Calculated properties

r2SCAN predicts that GaReW (P4/nmm) has a V/N of 14.9 Å³/atom.
r2SCAN predicts that Be3LiMgN3 (R-3m) has a V/N of 7.4 Å³/atom.
rev-vdW-DF2 gives BrOY (Pmmn) a V/N of 23.6 Å³/atom.
r2SCAN predicts that F6HfPb (Cmme) has a V/N of 14.0 Å³/atom.
r2SCAN gives Na3O6SbSn (P1) a V/N of 13.1 Å³/atom.
r2SCAN predicts that CGa2Ti2 (R-3m) has a V/N of 14.8 Å³/atom.
HSE06+D3 gives tetragonal Cl5P a V/N of 25.8 Å³/atom.
r2SCAN gives Pd13Zr7 (C2/m) a V/N of 17.3 Å³/atom.
r²SCAN+rVV10 predicts that BaSrCaPt3 (Cmcm) has a V/N of 26.9 Å³/atom.
r2SCAN gives ZnAl3 (Pm-3m) a V/N of 15.7 Å³/atom.
r2SCAN gives BiNi4Sb3 (Pmm2) a V/N of 17.7 Å³/atom.
r2SCAN predicts that InLa2 (P63/mmc) has a V/N of 33.1 Å³/atom.
r2SCAN predicts that F6K2Ti (P-3m1) has a V/N of 14.4 Å³/atom. As measured, F6K2Ti (P-3m1) has a volume of 14.63 Å³/atom (diffraction).
r2SCAN predicts that BBe4 (P4/nmm) has a V/N of 7.8 Å³/atom. In experiments on BBe4 (P4/nmm), the volume is 8.00 Å³/atom (diffraction).
r2SCAN gives delta-B3LaO6 a V/N of 9.1 Å³/atom. When B3LaO6 (C2/c) is measured, the volume is 10.60 Å³/atom (diffraction).
r2SCAN gives Be2CeIr2 (I4/mmm) a V/N of 15.5 Å³/atom.
r2SCAN predicts that HNa (P63/mmc) has a V/N of 16.3 Å³/atom. Experimentally, HNa (Fm-3m) has a volume of 14.53 Å³/atom (diffraction).
r²SCAN+rVV10 predicts that Cd2Ge5Se12 (I-4) has a V/N of 27.3 Å³/atom.
r2SCAN predicts that BaCu2O2 (I41/amd) has a V/N of 16.5 Å³/atom. Experiment gives it a volume of 16.48 Å³/atom (diffraction).
r2SCAN gives Al4CaW2 (I4/mmm) a V/N of 17.3 Å³/atom.
r2SCAN predicts that Nd2O2Te (I4/mmm) has a V/N of 21.3 Å³/atom. Experiment gives Nd2O2Te (I4/mmm) a volume of 20.75 Å³/atom (diffraction).
r²SCAN+rVV10 gives Se3Ta2 (R3m) a V/N of 20.1 Å³/atom.
r2SCAN gives F6Na2Zr (Immm) a V/N of 12.4 Å³/atom. In the lab, F6Na2Zr (P21/c) shows a volume of 13.34 Å³/atom (diffraction).
r2SCAN gives Al9Sr5 (R-3m) a V/N of 25.2 Å³/atom. In the lab, it shows a volume of 25.47 Å³/atom (diffraction).
r²SCAN+D4 gives BrTeY (Cmcm) a V/N of 35.2 Å³/atom.
r2SCAN gives KBiCo2O6 (P-31m) (no spin) a V/N of 15.3 Å³/atom.
r2SCAN gives O3Rh2 (Pbcn) a V/N of 10.2 Å³/atom.
r2SCAN predicts that UAu4Zn2 (I4/mmm) has a V/N of 18.4 Å³/atom.
r2SCAN predicts that Gd3Lu2Pt2Pb (I-42m) has a V/N of 25.9 Å³/atom.
r²SCAN+rVV10 gives PtPb2 (I4/mcm) a V/N of 23.4 Å³/atom.
r²SCAN+rVV10 predicts that Cu2S5Si2 (C2) has a V/N of 18.4 Å³/atom.
r2SCAN gives CsO3P (Pnma) a V/N of 19.8 Å³/atom.